First-principles data

At the HSE06+BSE level, LaO₆Sr₂Ta (R3̄) (remark: doubtful) shows a binding energy of the lowest direct exciton of 0.778 eV, an energy of the lowest bright exciton of 4.851 eV and a refractive index at 589 nm with excitons of 2.135. According to OFR2, MgZn4SeTe4 (R3m) (at 4 GPa) has a volume of 26 Å³ per atom. At the DFT-PBEsol level, Al₄Ge₂Sc₃ (P6̄2m) (remark: without LO-TO splitting) shows a highest zone-center phonon frequency of 363 cm⁻¹. At the r2SCAN+rVV10 level, cubic perovskite SrFeO3 (Pm-3m) shows a net magnetic moment of 0.8 μB per atom. As measured, it has a saturation moment per atom of 0.7 μB (in a saturating field, 4 K, pulsed-field magnetization along [111]). According to DFT-HSE06, Ca₂LiNS (P4/mmm) has a calculated band gap of 2.1 eV. At the DFT-PBEsol level, MgHgTeSe (Cm) shows a mean electron effective mass of 0.07 electron masses. According to DFT-PBEsol, hexagonal close-packed iridium has a transverse speed of sound in a polycrystal of 2.679 km/s and an elastic Debye temperature of 369.1 K. As measured, Ir (fcc, Fm-3m) has a transverse speed of sound of 3050 m/s and a Debye temperature of 425 K (0 K). At the DFT-PBEsol level, Pd₃Si₂ (P3̄m1) shows a formation energy of -0.5 eV per atom. According to optB88-vdW, As₄MoTaW₂ (Amm2) has a volume of 17 Å³ per atom. At the DFT-PBEsol level, CdSSeZn (R3m) shows a formation energy of -0.6 eV per atom. At the DFT-r2SCAN level, Cd₃MgSeTe₃ (P3m1) shows a lowest optical phonon at the zone centre (negative if imaginary) of 24.91 cm⁻¹. At the DFT-PBEsol level, ilmenite-type zinc metagermanate (-2.4% (0001) biaxial strain) (remark: without LO-TO splitting) shows a highest zone-center phonon frequency of 704 cm⁻¹. At the AM05+U level, GdLaN₂ (R3̄m) shows a density of states within about 0.4 eV of the Fermi level of 0.210 states/eV per atom, a spin polarisation near the Fermi level of 9.09 % and a largest spin moment on one atom of 6.891 μB. At the DFT-PBEsol level, PbHgSe2 (P3m1) (remark: doubtful: the gap is so narrow that the bands may be inverted) shows a mean electron effective mass of 0.09 electron masses. According to Hartree-Fock, BiInSe₃ (R3m) (at a pressure of 3 GPa) has a calculated smallest direct gap of 5.815 eV. At the HISS level, AuPd₂Zn₃ (P4/mmm) shows a volume of 15 Å³ per atom.